Calculated properties

Hg2IrCu3 (space group R-3m) was studied in HISS, where its theoretical energy band gap equals 0.00 eV.

Within DFT-LDA, BeZnGe$_2$N$_4$ (space group I-4) is found to have a theoretical energy band gap of 2.51 eV.

BaNb$_2$O$_6$ (space group C2/m) was studied in DFT (PBEsol), where its theoretical energy band gap equals 3.41 eV. When BaNb2O6 (C2221) is measured, the band gap is 3.84 eV (powder, diffuse reflectance).

Fr$_2$MgH$_4$ (space group I4/mmm) was studied in HSE06 hybrid DFT, where its theoretical energy band gap equals 3.67 eV.

Mg2Cd3Te5 (space group R3m) (-3% biaxial strain in the (10-10) plane) was studied in MS0, where its theoretical energy band gap equals 1.38 eV. Measurements on Cd0.6Mg0.4Te (alloy, F-43m) find a band gap of 2.35 eV (film, 5 K).

Within HSE06 hybrid DFT, Al7P4As2Sb (space group R3m) is found to have a theoretical energy band gap of 0.64 eV.

TiB (space group Pnma) was studied in r2SCAN+D3(BJ), where its theoretical energy band gap equals 0.00 eV. As measured, it has a band gap of 0 eV (a metal, no gap).

Within MS2, BaPtAs2 (space group P2/m) is found to have a theoretical energy band gap of 0.00 eV.

Au$_3$Cu$_2$Sn (space group R32) was studied in r2SCAN+SOC, where its theoretical energy band gap equals 0.00 eV.

Within HSE06 hybrid DFT, Hg2SeTe (space group Pmmn) is found to have a theoretical energy band gap of 0.00 eV.

Within MVS, Au$_3$Sn$_6$BiSb$_2$ (space group C2/m) (+1.5% uniaxial strain along [001], other dimensions held) is found to have a theoretical energy band gap of 0.00 eV.

Within N12, Ba2PbV6O18 (space group C222) is found to have a theoretical energy band gap of 2.70 eV.